Simulation summary

r²SCAN run on CaPbS2 [R-3m] finished: cell volume per atom = 25 Å^3/atom
r²SCAN run on GeO4SrZn [I-4] finished: cell volume per atom = 14 Å^3/atom
r²SCAN+rVV10 run on lithium fluoroborate [I-4] finished: cell volume per atom = 13 Å^3/atom; vs measured: LiBF4 (P3121): volume 12.67 Å³/atom (200 K, diffraction)
r²SCAN+rVV10 run on AgCsMoS4 [I-4] finished: cell volume per atom = 27 Å^3/atom
r²SCAN+rVV10 run on Cl2CsCu2I [P2_1/m] finished: cell volume per atom = 28 Å^3/atom
HSE06+D3 run on β-antimony(III,V) oxide [C2/c] finished: cell volume per atom = 12 Å^3/atom; vs measured: volume 12.66 Å³/atom (diffraction)
r²SCAN run on Al3B16Li9 [R-3m] finished: cell volume per atom = 10 Å^3/atom
r²SCAN+rVV10 run on Al3PbTe4 [R-3m] finished: cell volume per atom = 33 Å^3/atom
r²SCAN run on LiP2SbSe6 [P-31c] finished: cell volume per atom = 26 Å^3/atom
r²SCAN run on P2Rh2Si [P6_3/mmc] finished: cell volume per atom = 15 Å^3/atom
r²SCAN run on Rh2Si2Y [I4/mmm] finished: cell volume per atom = 16 Å^3/atom
r²SCAN run on LuTcB4 [Cmmm] finished: cell volume per atom = 10 Å^3/atom
r²SCAN run on YPt2In [Fm-3m] finished: cell volume per atom = 19 Å^3/atom
r²SCAN run on MgNi [P4/mmm] finished: cell volume per atom = 14 Å^3/atom
r²SCAN run on Mg3SbAs [R-3] finished: cell volume per atom = 25 Å^3/atom
r²SCAN+rVV10 run on HfK2Se3 [R-3] finished: cell volume per atom = 28 Å^3/atom
r²SCAN run on Al2Li2Si [Fdd2] finished: cell volume per atom = 17 Å^3/atom
r²SCAN+rVV10 run on ZnCN2 [I-42d] finished: cell volume per atom = 13 Å^3/atom; vs measured: volume 13.16 Å³/atom (293 K, diffraction)
optB86b-vdW run on ZrTe5 [Cmcm] finished: cell volume per atom = 33 Å^3/atom
r²SCAN+rVV10 run on AlKS4Si [I222] finished: cell volume per atom = 25 Å^3/atom
r²SCAN run on HPd3Zr5 [P6_3/mcm] finished: cell volume per atom = 18 Å^3/atom
r²SCAN+rVV10 run on K2ZnPb [Cmcm] finished: cell volume per atom = 35 Å^3/atom
r²SCAN run on BaPtRa7 [Immm] finished: cell volume per atom = 65 Å^3/atom
r²SCAN run on Mg3Pt4Sc [Im-3m] finished: cell volume per atom = 16 Å^3/atom